{"formula": "sodium tetrafluoroaurate(III)", "sg": "P4/mmm, tetragonal", "xc": "DFT (PBEsol)", "cell volume per atom [Å3/atom]": 19, "experimental value": "NaAuF4 (I4/mcm): volume = 13.90 Å³/atom (diffraction)"}
{"formula": "Ag3 P1 Se4", "sg": "Pmn2_1, orthorhombic", "case": "+0.8% biaxial strain in the (100) plane", "xc": "DFT (PBEsol)", "cell volume per atom [Å3/atom]": 23}
{"formula": "Hg1 Pb1 S1 Se1", "sg": "P3m1, trigonal", "xc": "r2SCAN meta-GGA", "cell volume per atom [Å3/atom]": 32}
{"formula": "Au2 Pb1 S4 Si1", "sg": "I222, orthorhombic", "xc": "r2SCAN meta-GGA", "cell volume per atom [Å3/atom]": 24}
{"formula": "TiNb2Mn3", "sg": "P4/mmm", "case": "+2.4% uniaxial strain along [001]", "xc": "PET-OMat-S (machine-learned potential)", "cell volume per atom [Å3/atom]": 14}
{"formula": "wolfram", "sg": "Pm-3n, cubic", "case": "-1.5% uniaxial strain along [110]", "xc": "r2SCAN meta-GGA", "cell volume per atom [Å3/atom]": 16, "experimental value": "unstrained W (Pm-3n): volume = 16.42 Å³/atom (diffraction)"}
{"formula": "O6 Pd2 Zr1", "sg": "P-31m, trigonal", "xc": "HSE06 hybrid DFT", "cell volume per atom [Å3/atom]": 11}
{"formula": "cubic potassium metatantalate", "xc": "CHGNet 0.3.0 (machine-learned potential)", "cell volume per atom [Å3/atom]": 13, "experimental value": "volume = 12.69 Å³/atom (298 K, diffraction)"}